When YFe2 (Fd-3m) is measured, the ordered moment is 1.77 μB (cubic, for Fe, from net magnetization and neutron Y moment). C15 YFe2 (space group Fd-3m) was studied in BEEF-vdW, where its spin moment of Y equals 0.42 μB and its spin moment of Fe equals 2.27 μB.
Within B3LYP, SrCu2O2 (space group I41/amd) is found to have an energy of formation of -1.62 eV per atom.
Experimentally, ScPt (Pm-3m) has a = 3.27 Å (diffraction). B2 ScPt was studied in PBE+D3, where its lattice constant a equals 3.260 Å.
Experiment gives BaGa4Se7 (Pc) a = 7.625, b = 6.511, c = 14.702 Å (X-ray diffraction, on the paper's own axes). Within HSEsol, BaGa4Se7 (space group Pc) is found to have a lattice constant a of 7.602 Å, a lattice constant b of 6.500 Å, a lattice constant c of 14.698 Å and a cell angle β of 120.92 degrees.
Measurements on KFeO2 (Pbca) find a = 5.577, b = 11.227, c = 15.89 Å (diffraction, on the paper's own axes). potassium ferrite (space group Pbca) was studied in PBE, where its lattice constant a equals 5.669 Å, its lattice constant b equals 11.339 Å and its lattice constant c equals 15.963 Å.
Within MACE-MPA-0 (a learned potential that was trained on PBE), at its own relaxed structure and not DFT's, Sc2Al (space group P63/mmc) is found to have a volume of 21.2 Å³ per atom.
Within HSEsol, CaC2-type cerium dicarbide (remark: in its own antiferromagnetic order) is found to have a net moment of 0.00 μB per atom.
In the lab, Mo2BC (Cmcm) shows a Debye temperature of 529 K (complex orthorhombic, calorimetric, nominal composition). Within rVV10, molybdenum borocarbide (space group Cmcm) is found to have a longitudinal speed of sound of 8.05 km/s, a transverse speed of sound of 4.62 km/s and a Debye temperature of 693 K.
As measured, KCN (Pmmn) has a = 4.192 Å (5 K, neutron powder diffraction, on the paper's own axes). Within r2SCAN-L, antiferroelectric potassium cyanide is found to have a lattice constant a of 4.162 Å, a lattice constant b of 6.010 Å and a lattice constant c of 5.257 Å.
TaPt$_{3}$ (space group P2$_{1}$/m) was studied in r2SCAN+rVV10, where its energy of formation equals -0.78 eV per atom.
When FeSO4·H2O (C2/c) is measured, the bulk modulus is 45 GPa (high-pressure diffraction). Within HSEsol, szomolnokite (FeSO4·H2O) (space group C2/c) is found to have a bulk modulus of 53 GPa.
In experiments on B6O (R-3m), the bulk modulus is 223 GPa (ceramic, 298 K, with <1% boron, extrapolated to zero porosity). α-boron suboxide was studied in r2SCAN+D3, where its bulk modulus equals 240 GPa.
Measurements on CoCl2 (R-3m) find a = 3.544 Å (CdCl2 type). CdCl2-type cobalt chloride was studied in r2SCAN0, where its lattice constant a equals 3.572 Å and its lattice constant c equals 17.996 Å.
Experimentally, LuN (Fm-3m) has a volume of 13.53 Å³/atom (diffraction). Within PBE+D3, NaCl-type lutetium nitride is found to have a volume of 13.2 Å³ per atom.
boron carbide (space group Cm) was studied in BLYP (remark: in the model cell's axes, which needn't be the real crystal's), where its elastic constant C11 equals 496 GPa, its elastic constant C12 equals 81.9 GPa, its elastic constant C13 equals 83.1 GPa, its elastic constant C33 equals 534 GPa, its elastic constant C44 equals 211 GPa and its elastic constant C66 equals 186 GPa.
Measurements on NaB3O5 (P21/c) find a volume of 11.12 Å³/atom (diffraction). sodium triborate (space group P2$_{1}$/c) was studied in rVV10, where its volume equals 11.2 Å³ per atom.
Pb$_{2}$NbO$_{2}$(SeO$_{3}$)$_{2}$Cl (space group P2$_{1}$) was studied in r2SCAN0, where its energy of formation equals -1.55 eV per atom.
Measurements on LuPd3 (Pm-3m) find a volume of 16.43 Å³/atom (diffraction). L12 LuPd$_{3}$ was studied in PBE, where its volume equals 17.1 Å³ per atom.
In experiments on CuInTe2 (I-42d), the longitudinal speed of sound is 3.516 km/s (polycrystal, 295 K, ultrasonic pulse-echo), the transverse speed of sound is 1.85 km/s (at room temperature, by ultrasonic pulse-echo, on a polycrystal) and the Debye temperature is 195.1 K (low-temperature limit). Within LDA, chalcopyrite copper indium telluride is found to have a longitudinal speed of sound of 3.70 km/s, a transverse speed of sound of 1.89 km/s and a Debye temperature of 204 K.
Within RPBE, zircon-type holmium orthovanadate is found to have an energy of formation of -2.91 eV per atom.
Ta2NiS5 (space group Cmcm) was studied in PBE0, where its energy of formation equals -1.07 eV per atom.
In the lab, CuP2 (P21/c) shows a band gap of 1.55 eV (optical absorption edge at room temperature). copper diphosphide (space group P2$_{1}$/c) was studied in r2SCAN, where its calculated band gap equals 1.00 eV.
Within SCAN, Ba2CuTeO6 (space group C2/m) is found to have a spin moment of Cu of 0.67 μB.
Within HSE06, BaPd(IO$_{3}$)$_{4}$ (space group P1) is found to have an energy of formation of -0.64 eV per atom.